With DFT-PBEsol, we obtain for rhombohedral magnesium yttrium hafnium oxide MgY2HfO6 [R-3] a volume of 12.4 Å³ per atom. Calculations on MgTiRu2 [P4/mmm] with MS-PBEl yield a volume of 14.8 Å³ per atom. With TPSS, we obtain for WPt2Ni [I4/mmm] a volume of 14.1 Å³ per atom. With DFT-PBEsol, we obtain for monoclinic silver thallium bismuth oxide Ag3Tl2BiO6 [C2/m] (-0.8% biaxial strain in the (100) plane) a volume of 16.7 Å³ per atom. Calculations on Nb2V3Al [R-3m] (+2.4% biaxial strain in the (11-20) plane) with hybrid DFT (HSE06) yield a volume of 15.3 Å³ per atom. Calculations on orthorhombic rubidium sodium gold arsenide RbNaAuAs [Ama2] with DFT-PBEsol yield a volume of 27.8 Å³ per atom. With SevenNet-l3i5 (machine-learned potential), we obtain for tetragonal AgBaOH [P4/nmm] (remark: doubtful: it relaxed to a cell whose proportions differ from the given one's by over 8%) a volume of 17.2 Å³ per atom. Calculations on rutile SnO2 (at 4.5 GPa) with DFT-PBEsol yield a volume of 11.9 Å³ per atom. In the lab, SnO2 (P42/mnm) at ambient pressure shows a volume of 11.97 Å³/atom (diffraction).